First-principles data

compound  symmetry  system  method  remark  theoretical Eg [eV]  experiment
Sc2In3Ga2N7  I4mm, tetragonal  under an applied pressure of 2 GPa  HSE06 hybrid DFT  -  1.2  -
Ni4Zn3  I4/mmm, tetragonal  -  GGA-PBEsol  -  0.0  -
LiCuZnHfS4  P222, orthorhombic  uniaxial ε_[010] = +2%, ε⊥ = 0  r2SCAN0  -  3.4  -
LaPd3B  Pm-3m, cubic  in the unit cell of YbPd3B  GGA-PBEsol  -  0.0  -
hexagonal URe2  -  under uniaxial strain of +3% in the [0001] direction  rMS-RPBEl  -  0.0  -
Mg3GeS2Se2  Cmmm, orthorhombic  -  DFT-LDA  -  1.2  -
Ti2Ta2Nb2C3  C2/m, monoclinic  -  LDA+SOC  -  0.0  -
nickel oxide  R-3m, rhombohedral  under uniaxial strain of +1.5% in the [1-100] direction  RS-DDH  doubtful: the step to a band edge, which was taken from another method's bands, may not hold here  2.8  unstrained NiO (R-3m): band gap 4.0 eV (powder, O K-edge x-ray emission and absorption)